With r2SCAN, we obtain for AlIn2As2Sb in P-3m1 (biaxially strained by -0.5% in the (0001) plane) a unit cell dimension a of 3.924 Å, a lattice constant c of 10.30 Å, a density ρ of 6.385 g/cm³, a mean nearest-neighbour distance of 2.785 Å, a shortest Al nearest-neighbour distance of 2.673 Å and a distance from Al to its farthest first-shell neighbor of 2.673 Å.

With r2SCAN, we obtain for Re3SnS4Te4 in R3m a unit cell dimension a of 7.079 Å, a lattice constant c of 20.70 Å, a density ρ of 7.297 g/cm³ and a mean nearest-neighbour distance of 2.512 Å.

With PBEsol, we obtain for D019 Co3W in P63/mmc (FM state) a unit cell dimension a of 5.044 Å, a lattice constant c of 4.043 Å, a density ρ of 13.45 g/cm³ and a mean nearest-neighbour distance of 2.463 Å. As measured, Co3W (P63/mmc) has a = 5.12, c = 4.116 Å (quoted from experiment).

With r2SCAN, we obtain for Al2FeV3C2 in P3m1 (biaxially strained by +1% in the (0001) plane) a unit cell dimension a of 2.919 Å, a lattice constant c of 12.72 Å, a density ρ of 5.071 g/cm³, a mean nearest-neighbour distance of 2.167 Å, a shortest C nearest-neighbour distance of 1.978 Å and a distance from C to its farthest first-shell neighbor of 2.020 Å.

With HSE06, we obtain for Bi4Pt4Ti3 in I-42m a unit cell dimension a of 6.330 Å, a lattice constant c of 12.35 Å, a density ρ of 11.81 g/cm³, a mean nearest-neighbour distance of 2.663 Å, a shortest Pt nearest-neighbour distance of 2.595 Å and a distance from Pt to its farthest first-shell neighbor of 2.773 Å.

Calculations on Al4Ga3InN2P6 in Cm with r2SCAN yield a unit cell dimension a of 25.50 Å, a b of 3.734 Å, a lattice constant c of 6.516 Å, a density ρ of 3.574 g/cm³, a mean nearest-neighbour distance of 2.241 Å and a lattice parameter β (conventional cell) of 104.7 °.

Calculations on Zn2Sr2As3 in C2/m with r2SCAN yield a unit cell dimension a of 16.28 Å, a b of 4.284 Å, a lattice constant c of 11.97 Å, a density ρ of 5.241 g/cm³, a mean nearest-neighbour distance of 2.699 Å and a lattice parameter β (conventional cell) of 126.3 °. When Zn2Sr2As3 (C2/m) is measured, a = 16.212, b = 4.275, c = 11.955 Å (on the paper's own axes).

With r2SCAN+D3(BJ), we obtain for α-SeO2 a unit cell dimension a of 8.289 Å, a lattice constant c of 5.069 Å and a density ρ of 4.232 g/cm³. In experiments on it, a = 8.353, c = 5.051 Å (tetragonal) and the density is 4.16 g/cm³ (selenolite, calculated from X-ray cell).

Calculations on Rb4TeSSe4 in Cm (biaxially strained by +1.6% in the (100) plane) with HSE06 yield a unit cell dimension a of 11.01 Å, a b of 8.059 Å, a lattice constant c of 8.259 Å, a density ρ of 3.708 g/cm³, a mean nearest-neighbour distance of 2.810 Å and a shortest Te nearest-neighbour distance of 2.541 Å.

With r2SCAN, we obtain for ZnSnSb2 in I-42d a unit cell dimension a of 6.311 Å, a lattice constant c of 12.67 Å, a density ρ of 5.627 g/cm³, a mean nearest-neighbour distance of 2.693 Å, a shortest Sn nearest-neighbour distance of 2.834 Å and a distance from Sn to its farthest first-shell neighbor of 2.834 Å. In experiments on it, a = 6.28, c = 12.56 Å (chalcopyrite) and the density is 5.752 g/cm³ (chalcopyrite, X-ray).

Calculations on NbNi in Pmma with r2SCAN yield a unit cell dimension a of 4.370 Å, a b of 2.698 Å, a lattice constant c of 4.765 Å, a density ρ of 8.962 g/cm³, a mean nearest-neighbour distance of 2.619 Å and a shortest Ni nearest-neighbour distance of 2.619 Å.

Calculations on SnSr2O4 in P42/ncm with HSE06 yield a unit cell dimension a of 5.783 Å, a lattice constant c of 12.47 Å, a density ρ of 5.701 g/cm³, a mean nearest-neighbour distance of 2.156 Å, a shortest Sn nearest-neighbour distance of 2.045 Å and a distance from Sn to its farthest first-shell neighbor of 2.071 Å.

Calculations on Bi2Sb2S3Te3 in P2/m with r2SCAN+D3(BJ) yield a unit cell dimension a of 7.044 Å, a b of 4.143 Å, a lattice constant c of 10.30 Å, a density ρ of 6.360 g/cm³, a mean nearest-neighbour distance of 2.777 Å and a lattice parameter β (conventional cell) of 97.78 °.

With r2SCAN, we obtain for Cu6AgCo in P2/m a unit cell dimension a of 4.499 Å, a b of 2.605 Å, a lattice constant c of 8.532 Å, a density ρ of 9.258 g/cm³, a mean nearest-neighbour distance of 2.531 Å and a lattice parameter β (conventional cell) of 100.5 °.

Calculations on InFeHf2 in P4/mmm with PBEsol yield a unit cell dimension a of 3.013 Å, a lattice constant c of 7.932 Å, a density ρ of 12.17 g/cm³ and a mean nearest-neighbour distance of 2.748 Å.

With r2SCAN, we obtain for Mg2Sc6O in Fm-3m (at 1.5 GPa) a unit cell dimension a of 9.030 Å, a density ρ of 3.016 g/cm³, a mean nearest-neighbour distance of 2.434 Å, a shortest Mg nearest-neighbour distance of 3.193 Å, a distance from Mg to its farthest first-shell neighbor of 3.193 Å and a change in cell volume of -2.173 %.